Calculated properties

indium monosulfide in P-6m2, #187, (0001) in-plane biaxial strain of -1.5% by DFT-LDA (remark: without LO-TO splitting) -> top optical phonon 309 cm⁻¹ [observed: unstrained InS (Pnnm): highest zone-centre phonon 317.6 cm⁻¹ (single crystal, 300 K, Raman scattering)]
tetragonal diplatinum silicide by MACE-MPA-0 (machine-learned potential) (remark: doubtful; without LO-TO splitting) -> top optical phonon 304 cm⁻¹
Cd3HgSTe3 in Pm by RPBE (remark: without LO-TO splitting) -> top optical phonon 249 cm⁻¹
Sn3S2Se in P-3m1, #164, lattice fixed to that of Pb3S2Se by DFT (r2SCAN) (remark: without LO-TO splitting) -> top optical phonon 206 cm⁻¹
sphalerite-type cadmium telluride, -1% strain applied along the [111] axis by DFT (PBEsol) (remark: without LO-TO splitting) -> top optical phonon 143 cm⁻¹ [observed: unstrained CdTe (F-43m): highest zone-centre phonon 141 cm⁻¹ (Raman scattering)]
CdZnO2 in Pmc21, #26 by PET-OMat-S (machine-learned potential) (remark: without LO-TO splitting) -> top optical phonon 499 cm⁻¹
Ge2PBr, nanosheet, biaxial strain ε∥ = +1% by PET-OMAD-S (machine-learned potential) (remark: without LO-TO splitting) -> top optical phonon 365 cm⁻¹
AgBiO2 in R-3m, #166 by PET-OMat-S+D3(BJ) (machine-learned potential) (remark: without LO-TO splitting) -> top optical phonon 553 cm⁻¹